First-principles data

GGA-PBEsol gives HfGeTi₂O₈ (P2) a mean atomic volume of 11.8 A^3/atom.
DFT-LDA gives CsCl-type cobalt monosilicide a mean atomic volume of 10.2 A^3/atom.
rigid-ion Morse (force field) gives Ba₃ZrTi₂O₉ (P4/mmm) a mean atomic volume of 13.5 A^3/atom.
EAM (force field) predicts that Ag₂Cu₂Al (R3m) (under biaxial strain of -1.6% in the (0001) plane) has a mean atomic volume of 14.9 A^3/atom.
PET-OMAD-S (machine-learned potential) gives Sn₄SSeTe₂ (P2/m) a mean atomic volume of 27.9 A^3/atom.
r²SCAN gives silicon dioxide (SiO₂) (I4₁/amd) a mean atomic volume of 8.5 A^3/atom. In experiments on SiO2 (P3121), the volume is 12.62 Å³/atom (diffraction).
GGA-PBEsol predicts that NaO3I (P213) has a mean atomic volume of 15.6 A^3/atom. Experimentally, NaO3I (Pna21) has a volume of 14.94 Å³/atom (diffraction).
PET-OMat-S (machine-learned potential) gives PtIrSi₂ (Pm) a mean atomic volume of 14.9 A^3/atom.
GGA-PBEsol gives RhAl₃ (Pm-3m) (uniaxial [111] strain of +2%) a mean atomic volume of 14.4 A^3/atom.
MACE-MPA-0 (machine-learned potential) predicts that ordered Zr₀.₅Ti₀.₅Si₂ (Amm2) (under biaxial strain of -1.2% in the (100) plane) has a mean atomic volume of 15.3 A^3/atom.
r²SCAN gives HgZn3Te4 (P3m1) (-1.5% biaxial strain in the (11-20) plane) a mean atomic volume of 29.7 A^3/atom.
DFT-LDA predicts that ordered Mo₀.₇₅W₀.₂₅S₂ (Imm2) has a mean atomic volume of 16.9 A^3/atom.
AM05 predicts that gamma-nickel has a mean atomic volume of 10.3 A^3/atom. Measurements on it find a volume of 10.94 Å³/atom (diffraction).
GGA-PBE gives hexagonal lanthanum(III) chloride (P6₃/m) (under biaxial strain of +2.4% in the (0001) plane) a mean atomic volume of 28.0 A^3/atom.
SevenNet-0 (machine-learned potential) predicts that Ge5C3 (R3m) (at 2 GPa) has a mean atomic volume of 13.9 A^3/atom.
GGA-PBE gives Pb2Zr2N3F3 (Pmmm) (at 10 GPa) a mean atomic volume of 14.3 A^3/atom.
SevenNet-l3i5 (machine-learned potential) gives MgMnCo2Ag2 (P21/m) (-0.75% uniaxial strain along [001]) a mean atomic volume of 14.5 A^3/atom.
BLYP gives Ba2ZrPbO6 (P4/mmm) a mean atomic volume of 16.7 A^3/atom.
SevenNet-l3i5 (machine-learned potential) gives VMoN₂ (P-3m1) (uniaxial [0001] strain of +2%) a mean atomic volume of 9.6 A^3/atom.
PBE+D3 gives RbNaHI (P4mm) (+1% uniaxial strain along [001]) a mean atomic volume of 34.0 A^3/atom.
GGA-PBE predicts that LaFe₄P₁₂ (Im-3) (uniaxial [111] strain of -2.4%) has a mean atomic volume of 14.0 A^3/atom. In experiments on unstrained LaFe4P12 (Im-3), the volume is 14.13 Å³/atom (diffraction).
GGA-PBEsol gives CdSnSe₂ (P-4m2) a mean atomic volume of 32.5 A^3/atom.
GGA-PBE gives CrFeNi₂ (Pmmm) (under biaxial strain of +0.8% in the (001) plane) a mean atomic volume of 11.5 A^3/atom.
rev-vdW-DF2 gives InScN2 (R3m) a mean atomic volume of 15.3 A^3/atom.